First-principles data

With r2SCAN+D3(BJ), we obtain for the (001) surface of ScMoO4F in C2/m (14.8 Å film) a calculated minimum direct band gap of 4.196 eV.

With DFT-HSE06, we obtain for the neutral carbon self-interstitial (C_i) in CdHgC4N4S4 in P1, no. 1 (28-atom cell) (remark: doubtful) a calculated largest energy gap near the Fermi level of 1.775 eV. When undoped CdHgC4N4S4 (I-4) is measured, the band gap is 3.27 eV.

Calculations on CuI3 in P-1 with HSE03 yield a DOS near E_F (about ±0.4 eV) of 0.455 states/eV per atom.

With HSEsol, we obtain for Mg2HgZnSe2S2 in C2, no. 5 a calculated VBM–CBM gap of 2.4 eV.

Calculations on Mg2AlGa3Te8 in C2, no. 5 with DFT (LDA) (remark: doubtful: it includes the strain energy of another functional's geometry) yield an E_f of -0.4 eV atom⁻¹.

Calculations on LaNi9In2 in P4/mbm, no. 127 with AM05 yield a DOS near E_F (about ±0.4 eV) of 1.368 states/eV per atom and a highest spin moment of any atom of 0.001 Bohr magnetons.

Calculations on Sb substituting for As (site 4 of 4) in Al2PAs in P1 (1 in 8) with DFT-HSE06 yield a calculated largest energy gap near the Fermi level of 1.995 eV and a calculated occupied-unoccupied gap of 1.995 eV.

With DFT-r2SCAN, we obtain for a (001)-oriented surface of Mg2Y in I41/amd, no. 141 (6.9 Å film) an E_vac − E_F of 2.9 eV.

With MS0, we obtain for a neutral sodium antisite on the calcium site (Na_Ca) in NaCaLuH6 in P-6, no. 174 (54-atom cell, from the pure elements) (remark: doubtful: it includes the strain energy of another functional's geometry) a formation energy of 3.9 eV.

With DFT-HSE06, we obtain for substitutional magnesium on the indium site (Mg_In) (site 2 of 6) in In6Ga2As7Sb in Cm, no. 8 (1 in 18) (remark: doubtful: it includes the strain energy of another functional's geometry) a ΔE_sub of 0.1 eV.

Calculations on Sr2IrCd2 in C2/m, no. 12 with optB88-vdW yield a DOS near E_F (about ±0.4 eV) of 0.501 states/eV per atom.

With DFT-HSE06, we obtain for a (100)-oriented surface of CsLiMgS2 in I-4m2, no. 119 (8.3 Å film) a calculated VBM–CBM gap of 3.9 eV.

With SevenNet-0 (machine-learned potential), we obtain for a (100)-oriented surface of Mg2HfO4 in C2/m, no. 12 (10.6 Å film) a surface energy of 0.6 J m-2.

With PBEsol+D3(BJ), we obtain for a (100)-oriented surface of GaAs in P42/mnm, no. 136 (10.4 Å film) a VBM depth below vacuum of 5.1 eV. In the lab, GaAs (F-43m) shows an ionisation energy of 5.23 eV ((100) face, c(4x4) reconstructed surface, UPS).

Calculations on a (11-20)-oriented surface of Au2InSn in R3m, no. 160 (7.9 Å film) with DFT-HSE06 yield a calculated VBM–CBM gap of 0.0 eV.

Calculations on Pd2InAl in P4/mmm, no. 123 with DFT-PBEsol yield an elastic modulus C33 of 188.1 GPa, an elastic modulus C44 of 59.91 GPa, a Poisson's ratio from the Hill-averaged bulk and shear moduli of 0.360, a longitudinal sound velocity v_l (polycrystalline) of 4.708 km/s, a v_t (polycrystal) of 2.204 km/s and an elastic Debye temperature θ_D of 295.5 K.

With r2SCAN+D3(BJ), we obtain for a neutral P-on-Sb antisite in GaAl2P2Sb in Cm (54-atom cell, from the pure elements) a formation energy of -0.9 eV.

Calculations on substitutional tantalum on the zirconium site (Ta_Zr) in ZrTiVN3 in P3m1, no. 156 (1 in 4) with MACE-MPA-0 (machine-learned potential) (remark: doubtful: the cells may differ in a second way, such as a distortion that only some of them made, so their differences needn't come from the stated change) yield a ΔE_sub of 1.1 eV.

With r2SCAN+rVV10, we obtain for Zr2SSe3 in Pmn21, no. 31 an orientationally averaged effective hole mass (harmonic average) of 0.309 m_e.

Calculations on a neutral Co vacancy (site 1 of 5) in Co7Ni5 in Pmm2 (36-atom cell) with DFT-PBEsol yield a DOS near E_F (about ±0.4 eV) of 1.168 states/eV per atom, a spin polarisation of the electronic states near the Fermi level of -62.50 %, a net spin magnetization integrated over the cell of 42.72 Bohr magnetons and a highest spin moment of any atom of 1.746 Bohr magnetons.

With WC, we obtain for Ba4Ni7PtP12 in P-1, no. 2 (remark: doubtful: it includes the strain energy of another functional's geometry) an excess enthalpy over a mechanical mixture of P21/c BaPt2P3 and P21/c BaNi2P3 of 0.433 meV/atom.

With DFT-r2SCAN, we obtain for the (110) surface of La3CuO6 in P2/m (12.6 Å film) a VBM depth below vacuum of 5.3 eV.

Calculations on a (100)-oriented surface of CaSc2Zn9 in C2/m, no. 12 (12.8 Å film) with DFT-HSE06 yield an E_vac − E_F of 3.9 eV.

With DFT-r2SCAN, we obtain for substitutional selenium on the phosphorus site (Se_P) in V3P in Pm-3n, no. 223 (1 in 8) a DOS near E_F (about ±0.4 eV) of 0.614 states/eV per atom.